formula  space group  case  theory  remark  highest zone-center phonon [cm-1]  expt.
NbP  I41md  at 4 GPa  DFT-PBEsol  without LO-TO splitting  401  NbP (non-centrosymmetric body-centred tetragonal (NbAs type), I41md) at ambient pressure: highest zone-centre phonon = 389.2 cm⁻¹ (single crystal, 300 K, polarized micro-Raman)
C  Fd-3m  -  DFT (r2SCAN)  without LO-TO splitting  1323  highest zone-centre phonon = 1332 cm⁻¹ (diamond, single crystal, T2g, Raman)